DFT results

At the HSE level, MgZn4S5 (I-4) shows a calculated band gap of 3.6 eV.

At the HSE level, Pb(SeO3)2 (P2_1/c) shows a calculated band gap of 2.8 eV.

According to HSE, brown phase BaNd2CuO5 (remark: 4f levels left out) has a calculated band gap of 3.6 eV.

According to HSE, In2BiAs (I-42d) has a calculated band gap of 0.0 eV.

According to r²SCAN, FeGeSi30 (P1) has a calculated band gap of 0.7 eV.

At the r²SCANh level, Tb4O4S3 (Amm2) (remark: 4f levels left out) shows a calculated band gap of 3.1 eV.

At the HSE06+D3 level, BiAsS3 (P2_1/c) shows a calculated band gap of 1.9 eV.

According to HSE, Ca5Bi3O (Cmcm) has a calculated band gap of 0.0 eV.

At the r²SCAN level, Sc6Se5S (C2/m) shows a calculated band gap of 0.0 eV.

At the r²SCAN level, Ti8Al4C3O (P6_3/mmc) shows a calculated band gap of 0.0 eV.

According to GGA-PBEsol, CaTaN2 (R-3m) has a calculated band gap of 0.0 eV.

According to HSE06+D3, MoSe2 (R3m) has a calculated band gap of 1.1 eV. In experiments on MoSe2 (3-layer polytype, R3m), the optical gap is 1.4 eV (nanostructure, 2 layers, 4 K, photoluminescence).